Simulation summary

According to PET-OMat-S+D3(BJ) (machine-learned potential), C3H3BrN2O3 in P21/m (at 6 GPa) has a volume of 9.4 Å³ per atom. According to PBEsol, NbPd6Cu in Amm2 ((010)-plane biaxial strain: +1%) has a volume of 14.6 Å³ per atom. According to PBEsol, CrFeCo4Al2 in R-3m has a volume of 11.2 Å³ per atom. According to r2SCAN, U2RhC2 in I4/mmm (remark: doubtful) has a volume of 15.2 Å³ per atom. According to EAM (force field), Co4NiPt4Cu in Cm (at 1.5 GPa) has a volume of 12.3 Å³ per atom. At the PBEsol level, La2ZrSn2 in Immm shows a volume of 29.2 Å³ per atom. At the PET-MAD-S 1.6 (machine-learned potential) level, PdF2 in Fm-3m shows a volume of 12.1 Å³ per atom. Experiment gives PdF2 (P42/mnm) a volume of 13.87 Å³/atom (diffraction). At the r2SCAN level, Ge2Sb2Se5 in Cm (under uniaxial strain of +1% in the [100] direction) (remark: doubtful: the cells may differ in a second way, such as a distortion that only some of them made, so their differences needn't come from the stated change) shows a volume of 26.6 Å³ per atom. At the Stillinger-Weber (force field) level, Cd4ZnSeTe4 in Cm shows a volume of 31.5 Å³ per atom. At the PET-MAD-S 1.6+D3(BJ) (machine-learned potential) level, Ge3Si3N8 in R3 ((0001)-plane biaxial strain: +1.5%) shows a volume of 10.5 Å³ per atom. According to EAM (force field), CoPdNi6 in P-6m2 has a volume of 11.6 Å³ per atom. At the PBEsol level, IrAgNi2Al4 in R-3m shows a volume of 13.2 Å³ per atom. At the PBEsol level, Ti2NbCo3 in Amm2 (at 5 GPa) shows a volume of 12.9 Å³ per atom. At the PET-OMAD-S (machine-learned potential) level, chalcopyrite MgSiP2 in I-42d (-0.5% uniaxial strain along [100]) shows a volume of 20.7 Å³ per atom. Experimentally, unstrained MgSiP2 (I-42d) has a volume of 20.65 Å³/atom (diffraction). At the SevenNet-l3i5+D3(BJ) (machine-learned potential) level, Ba2BiSbO6 in Cm shows a volume of 16.1 Å³ per atom. Experiment gives Ba2BiSbO6 (R-3) a volume of 15.66 Å³/atom (diffraction). According to PBEsol, CuAl2S3I in Cm (under uniaxial strain of +3% in the [100] direction) has a volume of 22.1 Å³ per atom.